First-principles data

formula, space group, case, experiment, theory, result
rhombohedral ordered In0.4Al0.6As, R3m, -, -, GGA-PBE, density 4.414 g/cm³; mean distance to the nearest neighbour 2.514 Å; lattice constant a 4.175 Å; lattice constant c 51.22 Å; mean distance from the As site to its 4 nearest neighbours 2.560 Å
HfZrN2, C2, -, -, r²SCAN, density 10.49 g/cm³; mean distance to the nearest neighbour 2.249 Å; lattice constant a 11.14 Å; lattice constant b 6.439 Å; lattice constant c 5.573 Å; β of the conventional cell 109.5 °
tetragonal magnesia, P4/mmm, -, "MgO (periclase, Fm-3m): density = 3.6 g/cm³ (specific gravity)", rev-vdW-DF2, density 2.084 g/cm³; mean distance to the nearest neighbour 1.992 Å; lattice constant a 2.817 Å; lattice constant c 4.045 Å; mean distance from the Mg site to its 4 nearest neighbours 1.992 Å
Ti2GaB, P63/mmc, -, -, GGA-PBEsol, density 5.085 g/cm³; mean distance to the nearest neighbour 2.340 Å; lattice constant a 3.128 Å; lattice constant c 13.59 Å; mean distance from the B site to its 6 nearest neighbours 2.175 Å
orthorhombic Ba2BiTaO6, Pmm2, -, -, r²SCAN+rVV10, density 7.298 g/cm³; mean distance to the nearest neighbour 2.130 Å; lattice constant a 4.087 Å; lattice constant b 8.025 Å; lattice constant c 5.277 Å; mean distance from the Ba site to its 6 nearest neighbours 2.802 Å
LaB3O6, C2, -, "LaB3O6 (C2/c): density = 4.219 g/cm³ (single crystal, calculated from X-ray cell)", GGA-PBE, density 3.688 g/cm³; mean distance to the nearest neighbour 1.481 Å; lattice constant a 6.346 Å; lattice constant b 6.073 Å; lattice constant c 6.665 Å; mean distance from the La site to its 6 nearest neighbours 2.455 Å
tetragonal ZnSn5O6, P4mm, -, -, r²SCAN+D3(BJ), density 6.101 g/cm³; mean distance to the nearest neighbour 2.161 Å; lattice constant a 3.819 Å; lattice constant c 14.09 Å; mean distance from the Zn site to its 4 nearest neighbours 1.982 Å
tetragonal CaNi2P2, I4/mmm, -, "a = 3.916, c = 9.363 Å", GGA-PBEsol, density 5.269 g/cm³; mean distance to the nearest neighbour 2.399 Å; lattice constant a 3.865 Å; lattice constant c 9.258 Å; mean distance from the Ca site to its 16 nearest neighbours 2.990 Å
cubic ZnPdAl2, Fm-3m, -, -, GGA-PBE, density 6.236 g/cm³; mean distance to the nearest neighbour 2.693 Å; lattice constant a 6.218 Å; mean distance from the Zn site to its 8 nearest neighbours 2.693 Å
orthorhombic Al2AsPO8, P222, -, -, PBE+D3(BJ), density 2.722 g/cm³; mean distance to the nearest neighbour 1.684 Å; lattice constant a 4.802 Å; lattice constant b 5.052 Å; lattice constant c 7.239 Å; mean distance from the As site to its 4 nearest neighbours 1.744 Å
Sn3Pb3SeS2Te3, Cm, -, -, rVV10, density 6.696 g/cm³; mean distance to the nearest neighbour 3.007 Å; lattice constant a 7.697 Å; lattice constant b 13.32 Å; lattice constant c 7.697 Å; β of the conventional cell 109.1 °
cubic PZO, -, -, "density = 7.9826 g/cm³ (cubic perovskite, 520 K, X-ray density from lattice constant), a = 4.161 Å (cubic perovskite, 520 K)", GGA-PBE, density 7.848 g/cm³; lattice constant a 4.185 Å; mean distance from the Zr site to its 6 nearest neighbours 2.092 Å
tetragonal Cs2AuO4, I4/mmm, -, -, GGA-PBEsol, density 6.950 g/cm³; mean distance to the nearest neighbour 2.265 Å; lattice constant a 4.160 Å; lattice constant c 14.54 Å; mean distance from the O site to its first shell of neighbours 2.030 Å
Fe2OSeI2, P4mm, -, -, rev-vdW-DF2, density 6.150 g/cm³; mean distance to the nearest neighbour 2.414 Å; lattice constant a 3.820 Å; lattice constant c 8.518 Å; mean distance from the Fe site to its first shell of neighbours 2.254 Å
rhombohedral KLiO8I2, R-3m, -, -, GGA-PBEsol, density 3.705 g/cm³; mean distance to the nearest neighbour 1.904 Å; lattice constant a 5.811 Å; lattice constant c 19.67 Å; mean distance from the Li site to its 6 nearest neighbours 2.353 Å
orthorhombic TiSiTaC3, C2221, -, -, GGA-PBE, density 6.411 g/cm³; mean distance to the nearest neighbour 1.967 Å; lattice constant a 4.754 Å; lattice constant b 13.50 Å; lattice constant c 4.729 Å
BAl3Sb4, Amm2, -, -, GGA-PBEsol, density 4.561 g/cm³; mean distance to the nearest neighbour 2.483 Å; lattice constant a 4.177 Å; lattice constant b 8.434 Å; lattice constant c 11.96 Å; mean distance from the B site to its 4 nearest neighbours 2.402 Å
trigonal silver bismuth selenide, P3m1, -, "AgBiSe2 (P-3m1): density = 7.95 g/cm³ (300 K, X-ray density)", PBE+D3(BJ), density 6.401 g/cm³; mean distance to the nearest neighbour 2.675 Å; lattice constant a 4.760 Å; lattice constant c 6.278 Å; mean distance from the Ag site to its 3 nearest neighbours 2.745 Å
cubic platinum, Fm-3m, biaxially strained by -1.5% in the (001) plane, "unstrained Pt (cubic, Fm-3m): density = 21450 kg/m³ (293 K)", GGA-PBE, density 20.93 g/cm³; mean distance to the nearest neighbour 2.763 Å; shortest distance from Pt to its first shell of neighbours 2.763 Å; longest distance from Pt to its first shell of neighbours 2.816 Å; strain normal to the (001) plane 2.191 %
hexagonal HfLi, P-6m2, -, -, GGA-PBE, density 7.425 g/cm³; mean distance to the nearest neighbour 2.963 Å; lattice constant a 2.963 Å; lattice constant c 5.454 Å; mean distance from the Li site to its 12 nearest neighbours 3.091 Å
orthorhombic VWO5, Pmn21, -, -, GGA-PBE, density 5.666 g/cm³; mean distance to the nearest neighbour 1.797 Å; lattice constant a 3.819 Å; lattice constant b 3.944 Å; lattice constant c 12.25 Å; mean distance from the V site to its 5 nearest neighbours 1.921 Å
rhombohedral ZrWC2, R-3m, -, -, GGA-PBE, density 10.74 g/cm³; mean distance to the nearest neighbour 2.236 Å; lattice constant a 3.195 Å; lattice constant c 15.69 Å; mean distance from the W site to its 6 nearest neighbours 2.209 Å
cubic Ba2ZrHfO6, Fm-3m, -, -, GGA-PBE, density 7.122 g/cm³; mean distance to the nearest neighbour 2.274 Å; lattice constant a 8.421 Å; mean distance from the Hf site to its 6 nearest neighbours 2.095 Å
tetragonal CdSnSeTe, P4/mmm, -, -, GGA-PBE, density 6.486 g/cm³; mean distance to the nearest neighbour 3.011 Å; lattice constant a 4.258 Å; lattice constant c 6.180 Å; mean distance from the Cd site to its 6 nearest neighbours 3.037 Å